{"compound": "CoNiCu2", "space_group": "P3m1", "system": "-2% biaxial strain in the (0001) plane", "method": "PBE", "atomic volume [Å³/atom]": 11.1}
{"compound": "La2AgGe3Si3", "space_group": "Amm2", "method": "PBEsol", "atomic volume [Å³/atom]": 21.0}
{"compound": "MnFCl", "space_group": "F-43m", "method": "PBE", "remark": "not the ground state", "atomic volume [Å³/atom]": 16.5}
{"compound": "anatase HfO2", "space_group": "I41/amd", "method": "RPBE", "atomic volume [Å³/atom]": 14.7, "observed": "HfO2 (P21/c): volume = 11.53 Å³/atom (diffraction)"}
{"compound": "Ga4TeSe2S", "space_group": "R3m", "system": "-1.5% uniaxial strain along [11-20]", "method": "PBE+D3(BJ)", "atomic volume [Å³/atom]": 24.7}
{"compound": "MnBN2", "space_group": "P-6m2", "method": "LDA", "atomic volume [Å³/atom]": 12.0}
{"compound": "TaBi2SbO10", "space_group": "P4mm", "system": "at 3 GPa", "method": "PBEsol", "atomic volume [Å³/atom]": 19.8}
{"compound": "GeSn4C", "space_group": "Cm", "method": "PBEsol", "atomic volume [Å³/atom]": 25.4}
{"compound": "PdSi", "space_group": "Pm-3m", "system": "at 1.5 GPa", "method": "MACE-MPA-0 (machine-learned potential)", "atomic volume [Å³/atom]": 14.1, "observed": "PdSi (Pnma) at ambient pressure: volume = 14.65 Å³/atom (diffraction)"}
{"compound": "LaYRh6Sn4", "space_group": "P6/mmm", "method": "PET-OMat-S (machine-learned potential)", "atomic volume [Å³/atom]": 20.1}
{"compound": "InMnF4", "space_group": "P-43m", "method": "CHGNet 0.3.0 (machine-learned potential)", "remark": "not the ground state", "atomic volume [Å³/atom]": 18.9}
{"compound": "MnFePtNi", "space_group": "Pmmm", "method": "MACE-MPA-0 (machine-learned potential)", "atomic volume [Å³/atom]": 13.1}
{"compound": "matlockite-type SrFBr", "method": "PBE", "atomic volume [Å³/atom]": 22.7}
{"compound": "K2NiAs2O7", "space_group": "P21212", "method": "PBE+U", "atomic volume [Å³/atom]": 17.1}
{"compound": "2H-AgAlO2", "method": "SevenNet-0 (machine-learned potential)", "atomic volume [Å³/atom]": 11.4, "observed": "volume = 11.09 Å³/atom (diffraction)"}
{"compound": "orthorhombic BaCl2", "space_group": "Pnma", "method": "PBEsol", "atomic volume [Å³/atom]": 28.4, "observed": "volume = 29.24 Å³/atom (diffraction)"}
{"compound": "Pb3HfTi2O9", "space_group": "Cmmm", "system": "under an applied pressure of 6 GPa", "method": "PBEsol", "atomic volume [Å³/atom]": 12.3}
{"compound": "CrN", "space_group": "P63/mmc", "method": "PBEsol", "atomic volume [Å³/atom]": 7.8, "observed": "CrN (Fm-3m): volume = 8.92 Å³/atom (diffraction)"}
{"compound": "PbSnS3", "space_group": "R3m", "method": "r²SCAN+rVV10", "atomic volume [Å³/atom]": 25.0}
{"compound": "ZnGeN2", "space_group": "P21/c", "method": "PET-OMat-S+D3(BJ) (machine-learned potential)", "atomic volume [Å³/atom]": 12.1, "observed": "ZnGeN2 (Pna21): volume = 11.40 Å³/atom (diffraction)"}
{"compound": "PtFeNi6", "space_group": "Fm-3m", "system": "(001) in-plane biaxial strain of -0.75%", "method": "EAM (force field)", "atomic volume [Å³/atom]": 11.0}
{"compound": "ScAl2N3", "space_group": "P63mc", "method": "MACE-MPA-0 (machine-learned potential)", "atomic volume [Å³/atom]": 11.9}
{"compound": "zinc-blende AlP", "space_group": "F-43m", "method": "PBE", "atomic volume [Å³/atom]": 20.9}
{"compound": "ordered In0.5Ga0.5Se", "space_group": "R3m", "system": "(0001) in-plane biaxial strain of +2%", "method": "PET-MAD-S 1.6+D3(BJ) (machine-learned potential)", "atomic volume [Å³/atom]": 27.4}
{"compound": "SeS2", "space_group": "C2", "system": "P1 chemical order, 67% hetero-pairs", "method": "LDA", "atomic volume [Å³/atom]": 21.4}
{"compound": "Y2TlGaO6", "space_group": "R3", "method": "r2SCAN", "atomic volume [Å³/atom]": 13.2}
{"compound": "CuGaI4", "space_group": "P2/m", "system": "under an applied pressure of 3 GPa", "method": "PBE+D3(BJ)", "atomic volume [Å³/atom]": 27.6, "observed": "CuGaI4 (I-4) at ambient pressure: volume = 35.91 Å³/atom (diffraction)"}
{"compound": "rocksalt SnSe", "system": "(001) in-plane biaxial strain of +1%", "method": "PET-OMat-S (machine-learned potential)", "atomic volume [Å³/atom]": 28.3, "observed": "unstrained SnSe (Fm-3m): volume = 27.27 Å³/atom (diffraction)"}
{"compound": "Y2GaIn2As", "space_group": "Amm2", "system": "at 1 GPa", "method": "LDA", "atomic volume [Å³/atom]": 21.4}
{"compound": "HgS", "space_group": "P63mc", "system": "+1.5% biaxial strain in the (0001) plane", "method": "Stillinger-Weber (force field)", "atomic volume [Å³/atom]": 25.5, "observed": "unstrained HgS (F-43m): volume = 25.05 Å³/atom (diffraction)"}
{"compound": "WMo3S8", "space_group": "Pmm2", "system": "+0.8% biaxial strain in the (001) plane", "method": "PET-OMat-S+D3(BJ) (machine-learned potential)", "atomic volume [Å³/atom]": 17.8}
{"compound": "PtAl4", "space_group": "Ccce", "method": "PBEsol", "atomic volume [Å³/atom]": 17.4}